- monoclinic MnV₂Br₆ (C2/m): PBEsol+DMFT (remark: not the ground state) largest lasting moment of a d shell in the paramagnet 4.871 μB, largest instantaneous moment of a d shell 4.884 μB
- Zr6VGa2, (10-10) film, about 13 Å thick (on the ordered crystal's own axes), with Al for the outermost Ga: DFT-HSE06 calculated band gap 0.0 eV
- tetragonal ordered Sr₀.₇₅Ca₀.₂₅S (110) surface (P4/mmm), 5.9 Å film: AM05 electron affinity 1.4 eV
- orthorhombic BiAuKRb (Ama2), substitutional Te impurity at the Bi site, 1 in 8: mBEEF calculated widest gap near the Fermi level 0.552 eV, calculated gap between filled and empty levels 0.000 eV
- YCuSi (P63/mmc): DFT-r2SCAN lattice constant a 4.096 Å, lattice constant c 7.685 Å; vs experiment: a = 4.147, c = 7.448 Å (diffraction)
- rhombohedral ScSiSe₃ (R3̄), two-dimensional (2D) nanosheet, 1 layer: DFT (LDA) electron affinity 5.1 eV
- SrRhPF (P4/nmm), Ga substituting for Rh, 1 in 8: DFT-HSE06 substitution energy 1.6 eV
- tetragonal Zn₆CaGe₂ (P4/mmm): DFT-HSE06 volume 18 Å³/atom